First-principles data

LiFeS2O8 (C2/m), at 4 GPa | DFT-PBEsol (remark: doubtful) | computed band gap 0.56 eV
cubic hafnium oxide | SCAN | computed band gap 4.27 eV [experimental value: HfO2 (phase not stated): band gap = 5.5 eV (bulk)]
copper(II) selenide (P6₃/mmc, No. 194), relaxed from the NiAs structure type | PW91 | computed band gap 0.00 eV
lead bromide (Pnma, No. 62), uniaxially strained by -2% along [100] | DFT (LDA) | computed band gap 2.22 eV
HfSn₃S₇Se (P3m1, No. 156), under an applied pressure of 3 GPa | HSE06@PBE | computed band gap 1.28 eV
ordered Si₀.₅Ge₀.₅O₂ (Cmmm, No. 65), (001) in-plane biaxial strain of -2.25%, no out-of-plane cell relaxation | GW (G0W0@PBE) | computed band gap 6.28 eV
Zn2HfSnO6 (R3), -1.6% biaxial strain in the (10-10) plane | HSE06@PBE | computed band gap 4.37 eV
ordered Zr₀.₇₅Ti₀.₂₅O₂ (Amm2, No. 38), under an applied pressure of 4 GPa | HSEsol | computed band gap 4.34 eV
ordered Si₀.₅Ge₀.₅ (Pmma, No. 51) | GW (G0W0@PBE) | computed band gap 0.82 eV [experimental value: Si0.5Ge0.5 (alloy, amorphous): optical gap = 1.43 eV (film, hydrogenated a-Si,Ge:H, about 50 at.% Ge, magnetron sputtered, Tauc plot)]
hexagonal potassium antimonide, under an applied pressure of 4.5 GPa | GLLB-SC | computed band gap 2.77 eV [experimental value: K3Sb (hexagonal, P63/mmc): band gap = 1.1 eV (n-type photocathode)]
hexagonal zinc sulfide, hexagonal wurtzite as starting point | DFT-PBEsol | computed band gap 2.16 eV [experimental value: band gap = 3.91 eV (2H, 2 K, gap at Gamma)]
cesium bismuthide (Fm3̄m, No. 225), in the unit cell of Cs₃Sb | DFT-PBE | computed band gap 0.33 eV [experimental value: unstrained Cs3Bi (β, Fm-3m): band gap = 0.55 eV]
Ba3Ti2O7 (Fmm2), -1% biaxial strain in the (001) plane | r2SCAN+rVV10 | computed band gap 2.57 eV
As₂O₂BrI (P4mm, No. 99) | PBE+D3 | computed band gap 0.39 eV
zinc chromite (I4₁/amd, No. 141), biaxial ε_∥ = +1.5%, (001) plane | DFT-PBEsol | computed band gap 1.19 eV
ordered BiBr₁.₅I₁.₅, 2D sheet, +2.4% in-plane uniaxial strain perpendicular to the shortest lattice vector | HSE06@PBE | computed band gap 3.40 eV
ordered Al₀.₅Ga₀.₅N (R3̄m, No. 166), in the unit cell of ScGaN₂ | DFT (r2SCAN) | computed band gap 1.69 eV
Cs₂Ca₂Cl₅Br (Cmmm, No. 65) | HSE06@PBE | computed band gap 6.41 eV
ZrHfO4 (P21/c), on the lattice of ZrTiO4 | hybrid DFT (HSE06) | computed band gap 5.73 eV
Zn₂InAl₃O₈ (Cm, No. 8) | HSE06@PBE | computed band gap 4.12 eV
SnGe₃Si₈ (P3m1, No. 156), uniaxially strained by -1% along [0001] | DFT-PBEsol | computed band gap 0.00 eV
Be₂Mo (Fd3̄m, No. 227), under an applied pressure of 9 GPa | hybrid DFT (HSE06) | computed band gap 0.00 eV
BaPbTi₂O₆ (P4mm, No. 99) | WC | computed band gap 1.52 eV
KLaSn₂O₆ (I4̄2m, No. 121), biaxial ε_∥ = -0.75%, (001) plane | PBEsol+D3 | computed band gap 1.48 eV
WMoO6 (Cmcm), Cmcm order with 100% unlike pairs | DFT-PBEsol | computed band gap 0.23 eV
In₂AlSbAs₂ (I4̄m2, No. 119) | DFT-PBE | computed band gap 0.00 eV
TiSiC₂ (R3m, No. 160) | LDA (VWN) | computed band gap 1.20 eV
tetragonal YOCl (P4/nmm), +3% biaxial strain in the (001) plane | HSE06@PBE | computed band gap 6.64 eV
FeGe2 (Fmmm), +3% shear strain between [100] and [001] | DFT-PBE | computed band gap 0.00 eV [experimental value: unstrained FeGe2 (I4/mcm): band gap = 0 eV (metallic, no gap)]
MnFe₄ (I4/mmm, No. 139), biaxial ε_∥ = +1%, (001) plane | WC (remark: doubtful) | computed band gap 0.00 eV
barium chloride (P3̄m1, No. 164) | HSE06@PBE | computed band gap 6.32 eV
2H-WSe2 (P63/mmc), +3.6% biaxial strain in the (0001) plane, other dimensions held | GW (G0W0@PBE) | computed band gap 1.11 eV [experimental value: WSe2 (P63/mmc): band gap = 1.2 eV (n-type)]